Calculated properties

a learned potential, quasi-harmonic to first order, on a structure that the potential relaxed and DFT didn't run on samarium niobate (space group I41/amd) finished: thermal expansion along c at 300 K by a learned potential = 10.3 10⁻⁶/K
a learned potential, quasi-harmonic to first order, on a structure that the potential relaxed and DFT didn't run on Sc4Ru7SiAs5 (space group I4mm) finished: thermal expansion along c at 300 K by a learned potential = 8.6 10⁻⁶/K
a learned potential, quasi-harmonic to first order, on a structure that the potential relaxed and DFT didn't run on silicon diphosphide (space group Pmc21) finished: thermal expansion along c at 300 K by a learned potential = 4.7 10⁻⁶/K
a learned potential, quasi-harmonic to first order, on a structure that the potential relaxed and DFT didn't run on tetragonal lanthanum vanadate (space group I41/amd) finished: thermal expansion along c at 300 K by a learned potential = 6.3 10⁻⁶/K [experimental value: LaVO4 (P21/c): linear thermal expansion coefficient 9.74 10⁻⁶/K (303 to 1173 K, high-temperature powder XRD)]